Formula; Space group; System; Theory; Result; measured
tetragonal Nb2ZrSnO8; I-42m; -; DFT (PBEsol); ΔE_f -2.55 eV atom⁻¹; -
monoclinic ordered Sb2Se1.5Te1.5; C2/m; two-dimensional structure, 1 layer thick; SCAN; ionization energy 5.29 eV; -
orthorhombic SrSnO3(100) surface; Pnma; 8.7 Å thick film; DFT (PBE); EA 4.61 eV; -
hexagonal TiMoCo6; P-6m2; neutral cobalt vacancy (V_Co) (site 1 of 2), 24-atom cell, chemical potentials of the pure elements; DFT (PBEsol); formation energy E_f 2.23 eV; -
I-Cu2WS4; -; two-dimensional structure, 2-layer-thick film; rev-vdW-DF2; cleaving energy 0.32 J/m2; -
orthorhombic LiGaO2; Pna2_1; -; DFT (PBEsol); mean atomic volume 10.8 A^3/atom; volume 10.75 Å³/atom (diffraction)
tetragonal ordered Hf0.25Zr0.25Ti0.5O2(100) surface; I-4m2; 6.8 Å thick film; DFT (PBE); "mean nearest-neighbour distance 1.869 Å; film thickness measured between the outermost atomic centers 5.878 Å; separation of the closest pair of atoms 1.788 Å"; -
monoclinic FeAsS; P2_1/c; -; MS2; "theoretical widest band gap in the vicinity of the Fermi level 0.866 eV; theoretical energy gap between occupied and unoccupied states 0.866 eV"; band gap 0.78 eV